{"formula": "Cs2Na3LiF6", "sg": "No. 5", "xc": "r2SCAN meta-GGA", "static k value": 8.8}
{"formula": "TiMoGe2Si2", "sg": "No. 5", "xc": "r2SCAN+rVV10+SOC", "volume per atom [Å3/atom]": 14.5}
{"formula": "AlGaTe5", "sg": "No. 82", "xc": "DD-PBE0", "calculated bandgap [eV]": 1.68}
{"formula": "HgPbSn2Te4", "sg": "No. 10", "xc": "r2SCAN-L", "remark": "doubtful: it includes the strain energy of another functional's geometry", "formation enthalpy [eV atom⁻¹]": -0.25}
{"formula": "magnesium telluride", "sg": "No. 129", "xc": "HSE06+D3", "calculated direct gap Eg,dir [eV]": 2.653, "experiment": "MgTe (F-43m): band gap 3.5 eV (quoted in the Experimental column of Table 1)"}
{"formula": "In3AlP3Sb", "sg": "No. 25", "case": "+3% (100) biaxial strain", "xc": "vdW-DF2", "volume per atom [Å3/atom]": 30.6}
{"formula": "L12 Pt3Ti", "sg": "Pm-3m", "xc": "RPA@r2SCAN", "formation enthalpy [eV atom⁻¹]": -0.88}
{"formula": "ordered InSe0.5S0.5", "sg": "No. 31", "xc": "GGA-PBEsol", "remark": "doubtful: it relaxed to a cell whose proportions differ from the given one's by over 8%", "volume per atom [Å3/atom]": 24.4}
{"formula": "ordered Mg0.75Zn0.25O", "sg": "No. 187", "case": "under uniaxial strain of +1% in the [11-20] direction", "xc": "GGA-PBEsol", "remark": "without LO-TO splitting", "highest Γ-point phonon frequency [cm^-1]": 574}
{"formula": "MgGa2SiO6", "sg": "No. 87", "xc": "SevenNet-0 (machine-learned potential)", "volume per atom [Å3/atom]": 10.0}
{"formula": "TaCr7", "sg": "No. 139", "xc": "r2SCAN meta-GGA", "remark": "without LO-TO splitting", "highest Γ-point phonon frequency [cm^-1]": 340}
{"formula": "I4BrF3", "sg": "No. 44", "xc": "r2SCAN+D3(BJ)", "mass per unit volume [g/cm³]": 4.317, "mean nearest-neighbor separation [angstrom]": 2.224, "unit-cell edge length a [angstrom]": 7.205, "lattice parameter b [angstrom]": 15.63, "lattice parameter c [angstrom]": 4.404, "avg. distance from Br to its 2 NNs [angstrom]": 2.611}
{"formula": "Nb3B4", "sg": "No. 71", "xc": "MACE-MPA-0 (machine-learned potential)", "volume per atom [Å3/atom]": 10.6, "experiment": "volume 10.97 Å³/atom (diffraction)"}
{"formula": "Pt3CuAl2", "sg": "No. 156", "case": "+3.6% (0001) biaxial strain", "xc": "WC", "calculated bandgap [eV]": 0.00}
{"formula": "In3Al2P4As", "sg": "No. 44", "xc": "GGA-PBEsol", "volume per atom [Å3/atom]": 23.8}
{"formula": "Ni2Co3Pd", "sg": "No. 187", "case": "-1.5% (11-20) biaxial strain", "xc": "HSE06 hybrid DFT", "remark": "doubtful: the run may have ended in a false, metastable or unconverged electronic or spin state", "volume per atom [Å3/atom]": 12.7}
{"formula": "lanthanum copper oxytelluride", "sg": "No. 129", "xc": "r2SCAN meta-GGA", "lowest ω_opt(Γ) (< 0 if imaginary) [cm^-1]": 17.68, "ε∞ (isotropic average)": 8.004, "static refractive index n(0) averaged over directions": 2.829}
{"formula": "Be3ZnSeTe3", "sg": "No. 6", "case": "+1% (100) biaxial strain", "xc": "r2SCAN meta-GGA", "lowest ω_opt(Γ) (< 0 if imaginary) [cm^-1]": 58.45}
{"formula": "Al2Se2Te", "sg": "Immm", "xc": "GGA-PBEsol", "formation enthalpy [eV atom⁻¹]": -0.56}
{"formula": "In3B2As5", "sg": "R3m", "xc": "r2SCAN meta-GGA", "lowest ω_opt(Γ) (< 0 if imaginary) [cm^-1]": 31.81}
{"formula": "zinc-blende InP", "sg": "F-43m", "case": "+2.4% uniaxial strain along [110]", "xc": "PET-MAD-S 1.6 (machine-learned potential)", "elastic strain energy [meV atom⁻¹]": 3.304, "σ_uniaxial (tensile > 0) [GPa]": 1.830}
{"formula": "SnCd3Te4", "sg": "No. 121", "xc": "PET-OMAD-S (machine-learned potential)", "volume per atom [Å3/atom]": 36.8}
{"formula": "KInH2", "sg": "No. 63", "xc": "HSE06 hybrid DFT", "lattice parameter b [angstrom]": 12.75, "lattice parameter c [angstrom]": 4.971, "avg. distance from In to its 2 NNs [angstrom]": 1.828}
{"formula": "CsSrCO3F", "sg": "P-6m2", "xc": "GGA-PBEsol", "volume per atom [Å3/atom]": 17.3}